Calculated properties

Sr8ON4 (space group No. 216) by r2SCAN+rVV10 -> cell volume per atom 24.9 A^3/atom
CaAl2HfO6 (space group No. 60) by r2SCAN -> cell volume per atom 12.4 A^3/atom
Sr2Ca3O5 (space group No. 12) by r2SCAN -> cell volume per atom 15.2 A^3/atom
FeCo2Zn (space group Fm-3m) by r2SCAN -> cell volume per atom 11.4 A^3/atom
Sr9Nb7O24 (space group No. 148) by r2SCAN -> cell volume per atom 13.5 A^3/atom
Cu2TcF6 (space group No. 162) by r2SCAN -> cell volume per atom 12.2 A^3/atom
CuFeSc2O5 (space group No. 187) by r2SCAN+U+rVV10 -> cell volume per atom 11.9 A^3/atom
Cu2ZrGeO6 (space group P1) by r2SCAN -> cell volume per atom 10.5 A^3/atom
ScPdBe2 (space group No. 225) by r2SCAN -> cell volume per atom 12.8 A^3/atom
Re(NH3)2O(OH)2·2H2O (space group P21/c) by r2SCAN+rVV10 -> cell volume per atom 7.2 A^3/atom
wurtzite AgBr by r2SCAN -> cell volume per atom 30.5 A^3/atom; vs expt.: AgBr (Fm-3m): volume = 24.07 Å³/atom (diffraction)
Ni6FeO7 (space group No. 5) by r2SCAN+U -> cell volume per atom 9.3 A^3/atom
BaNi2HfO6 (space group No. 8) by r2SCAN+U -> cell volume per atom 12.1 A^3/atom
YNiCoO4 (space group P-1) by r2SCAN+U -> cell volume per atom 10.9 A^3/atom
CuSi3 (space group P-3m1), no spin by r2SCAN -> cell volume per atom 17.7 A^3/atom
Sc2Zr3S5 (space group No. 187) by r2SCAN+rVV10 -> cell volume per atom 17.7 A^3/atom
Mg3SbN (space group No. 166) by r2SCAN -> cell volume per atom 17.0 A^3/atom
Zn2Nb2Se5 (space group No. 164), non-spin-polarized by r2SCAN+rVV10 -> cell volume per atom 21.1 A^3/atom
ScVN2 (space group No. 194) by r2SCAN -> cell volume per atom 9.7 A^3/atom
BeSb2 (space group I41/amd) by r2SCAN+rVV10 -> cell volume per atom 25.8 A^3/atom
ZrO2 (space group No. 11) by r2SCAN+rVV10 -> cell volume per atom 11.7 A^3/atom; vs expt.: ZrO2 (P21/c): volume = 11.73 Å³/atom (298 K, diffraction)
Ca2RuO3(OH)3 (space group No. 146) by r2SCAN+rVV10 -> cell volume per atom 10.6 A^3/atom
MgCo2O3 (space group No. 36) by HSE06 -> cell volume per atom 11.9 A^3/atom
LaCo14B2 (space group No. 139) by r2SCAN -> cell volume per atom 11.5 A^3/atom